formula	symmetry	measured	functional	remark	enthalpy of formation [eV per atom]
Au$_{4}$C$_{4}$Gd	P4$_{2}$/nnm	-	PBE+U	-	0.6
SeSn$_{5}$Te$_{4}$	C2/m	-	PET-OMAD-S (machine-learned potential)	-	-0.3
Cl$_{5}$Na$_{3}$Zn	I4/mcm	-	DFT (LDA)	doubtful: it includes the strain energy of another functional's geometry	-1.8
GeSe$_{4}$Sn	P2$_{1}$/c	-	PET-OMat-S (machine-learned potential)	-	-0.1
CrGe$_{2}$PtTm$_{2}$	Pmmn	-	DFT-PBE	-	-0.7
N$_{4}$Ti$_{2}$WZr	P-3m1	-	DFT-PBE	-	-1.2
AlGa$_{2}$N$_{4}$Y	I-4m2	-	PET-MAD-S 1.6 (machine-learned potential)	-	-0.8
GeMgO$_{3}$Zn	P3m1	-	DFT-PBE	-	-1.6
ReSSe	P-6m2	-	PET-OMat-S (machine-learned potential)	doubtful: it includes the strain energy of another functional's geometry	-0.2
Al$_{3}$Ga$_{2}$InN$_{6}$	Cm	-	PBEsol+D3(BJ)	doubtful: it includes the strain energy of another functional's geometry	-0.9
NaO$_{3}$Ta	R3c	NaO3Ta (orthorhombic perovskite, Pnma): formation enthalpy -1378 kJ/mol (powder, 298 K, oxide melt solution calorimetry with thermochemical cycle)	DFT (LDA)	doubtful: it includes the strain energy of another functional's geometry	-3.1
CdMg$_{10}$Pb	P-62m	-	PET-OMat-S (machine-learned potential)	-	0.0